DFT results

## HfSiC$_{2}$ (space group Cm), Ga at the Si position (site 1 of 4), 1 in 12
DFT (PBEsol) results
energy of substitution: 1.59 eV

## ZrTi$_{2}$N$_{3}$ (space group P-3m1), (10-10) slab, 5.3 Å film
BLYP results
theoretical band gap: 0.00 eV

## HfTiGeSi$_{3}$ (space group C2)
DFT (PBE) results
density of states within about 0.4 eV of the Fermi energy: 0.339 states/eV per atom

## LaNbO$_{4}$ (lanthanum niobate) (space group I4$_{1}$/a), Ca at the La position, 1 in 4
r2SCAN meta-GGA results
theoretical widest band gap in the vicinity of the Fermi level: 4.604 eV
theoretical highest occupied to lowest unoccupied eigenvalue gap: 0.000 eV
measured: LaNbO4 (C2/c): optical gap = 4.35 eV (from a fit that allows for excitons, at an unstated temperature, by diffuse reflectance, on a powder)

## TiNbC$_{2}$ (space group R-3m), (10-10) slab, 5.4 Å film
r2SCAN meta-GGA results
theoretical band gap: 0.00 eV

## GeSi$_{3}$ (space group R3m), (11-20) slab, 7.8 Å film, hydrogen-capped
PW91 results
CBM depth below vacuum: 3.53 eV

## CoIr$_{2}$ (space group P-3m1), (0001) slab, 19.1 Å film
DFT (PBEsol) results
theoretical band gap: 0.00 eV

## Al$_{3}$Ga$_{3}$As$_{4}$Sb$_{2}$ (space group Cm), (010) slab, 6.3 Å film
r2SCAN meta-GGA results
surface formation energy: 0.80 J/m^2

## FeO (space group P42/mmc)
DFT (PBEsol) results
remark: not the ground state
DOS at E$_{F}$: 0.914 states/eV per atom
spin polarisation of the electronic states near the Fermi level: -69.30 %
maximum local spin moment: 2.093 Bohr magnetons
measured: FeO (Fm-3m): ordered moment = 4.03 μB (for Fe, for the composition Fe₀.₉₉O, at 8 K, by neutron diffraction, on a powder)

## Ge3Si5 (space group Cm), Bi substituting for Ge (site 3 of 3), 8.33% Bi
DFT (PBE) results
theoretical widest band gap in the vicinity of the Fermi level: 0.273 eV
theoretical highest occupied to lowest unoccupied eigenvalue gap: 0.000 eV

## B$_{4}$N$_{3}$P (space group Cm), (010) slab, 3.9 Å film
DFT (PBEsol) results
IP: 5.39 eV

## rocksalt scandium mononitride, (001) slab, 11.2 Å film
DFT (PBE) results
remark: doubtful: it includes the strain energy of another functional's geometry
surface formation energy: 1.14 J/m^2